{"formula": "MgZnO2", "sg": "R-3m", "case": "(11-20) surface, 4.6 Å film", "xc": "PBE0@PBE", "calculated direct band gap [eV]": 2.620, "measured": "MgZnO2 (alloy, P63mc): band gap 4.5 eV (film)"}
{"formula": "Cd2S3Zn", "sg": "No. 5", "case": "(100)-oriented surface, 18.0 Å film", "xc": "revPBE", "calculated direct band gap [eV]": 1.725}
{"formula": "RbSbF6", "sg": "R-3", "case": "(11-20) surface, 11.6 Å film", "xc": "HSEsol", "calculated direct band gap [eV]": 7.599}
{"formula": "rock-salt CsCl", "sg": "Fm-3m", "case": "(001) surface, 3.4 Å film", "xc": "PBE", "calculated direct band gap [eV]": 4.375, "measured": "bulk CsCl (Pm-3m): band gap 8.3 eV"}
{"formula": "HfSiC2", "sg": "P3m1", "case": "(11-20) surface, 10.1 Å film", "xc": "r2SCAN", "calculated direct band gap [eV]": 1.548}
{"formula": "PbS", "case": "(001)-cut slab, about 15 Å thick, with Sn for the outermost Pb", "xc": "HSE06", "calculated direct band gap [eV]": 0.947}
{"formula": "ordered Mg0.5Cd0.5S0.5Se0.5", "sg": "No. 156", "case": "(11-20)-oriented surface, 8.4 Å film", "xc": "HSE06@PBE", "calculated direct band gap [eV]": 2.942}
{"formula": "Na2Te", "sg": "No. 225", "case": "(111)-oriented surface, 4.1 Å film", "xc": "PBE0@PBE", "calculated direct band gap [eV]": 3.731}
{"formula": "Br4CaCd", "sg": "No. 10", "case": "nanosheet, 2 layers", "xc": "LDA", "calculated direct band gap [eV]": 3.266}
{"formula": "ordered ZnS0.5Se0.5", "sg": "No. 160", "xc": "PBEsol", "calculated direct band gap [eV]": 1.431}
{"formula": "As3GaIn2", "sg": "No. 156", "case": "(11-20)-oriented surface, 6.4 Å film", "xc": "r²SCAN+D3(BJ)", "calculated direct band gap [eV]": 1.081}
{"formula": "Al2O7Si2", "sg": "No. 15", "case": "(001)-oriented surface, 4.4 Å film", "xc": "PBE", "calculated direct band gap [eV]": 3.797}
{"formula": "AlGa2Li3S6", "sg": "No. 5", "case": "nanosheet, 1 layer", "xc": "HSE06@PBE", "calculated direct band gap [eV]": 3.811}
{"formula": "InN", "case": "(11-20)-oriented surface, 7.1 Å film", "xc": "HSE06+D3(BJ)", "calculated direct band gap [eV]": 1.405, "measured": "bulk InN (P63mc): band gap 0.7 eV (approximate)"}
{"formula": "Al2AsGaP2", "sg": "No. 44", "case": "(010)-oriented surface, 17.8 Å film", "xc": "HSE06@PBE", "calculated direct band gap [eV]": 2.344}
{"formula": "9R-ZnS", "sg": "R3m", "case": "(11-20) surface, 7.5 Å film", "xc": "HSE06", "calculated direct band gap [eV]": 4.022, "measured": "bulk ZnS (sphalerite, F-43m): band gap 3.7 eV (0 K)"}